According to revPBE, rock-salt ThN has a volume of 17.5 Å³/atom. Experimentally, it has a volume of 17.01 Å³/atom (diffraction).
At the PBEsol+U level, Ba2CoWO6 [Fm-3m] (on the r2SCAN structure) (remark: on the structure from r²SCAN) shows a high-frequency relative permittivity of 5.22.
At the AM05 level, α-Na3PS4 shows a calculated band gap E_g of 2.28 eV. In experiments on it, the band gap is 4.05 eV (powder, UV-vis diffuse reflectance).
At the PBEsol-1/2 level, cubic Ag3PO4 (r2SCAN-optimized structure) shows a calculated direct gap E_g^dir of 2.31 eV.
At the r2SCAN+rVV10 level, AlB2-type YB2 [P6/mmm] shows an enthalpy of formation of -0.65 eV/atom.
At the revPBE+D3 level, WOF4 [P-1] (remark: D3 may have made this false) shows a volume of 15.9 Å³/atom. In the lab, WOF4 (C2/m) shows a volume of 14.86 Å³/atom (diffraction).
At the LC-ωPBE level, rhombohedral CdCl2 [No. 166] (using the r2SCAN-rVV10 relaxed structure) shows a calculated direct gap E_g^dir of 10.52 eV. As measured, it has a band gap of 6.4 eV (single crystal, near-normal-incidence reflectance).
At the DFT (r2SCAN) level, cubic Ru2VGe [No. 225] shows an atomization energy per atom of 5.71 eV/atom.
According to vdW-DF3-opt2, RbTi2(PO4)3 [R-3c] has a bulk elastic modulus of 118 GPa. In experiments on it, the bulk modulus is 104 GPa (R-3c, single crystal, high-pressure single-crystal XRD).
At the revPBE+D3 level, alpha-SnS (remark: of the electrons alone, at long wavelengths) shows a refractive index (RI) of 4.26 and a linear birefringence of 0.473. As measured, SnS (Pnma) has a refractive index of 3.6 (single crystal, doped, infrared reflectivity).
At the rVV10 level, SrGeO3 [Pm-3m] shows a volume of 11.7 Å³/atom. As measured, SrGeO3 (C2/c) has a volume of 15.91 Å³/atom (293 K, diffraction).
According to revTPSS, Fe2MnSi [Fm-3m] has a spin moment of iron of 0.61 Bohr magnetons and a spin moment of manganese of 2.42 Bohr magnetons. In the lab, it shows an ordered moment of 2.3 μB (L2_1 full Heusler, for Mn, neutron diffraction).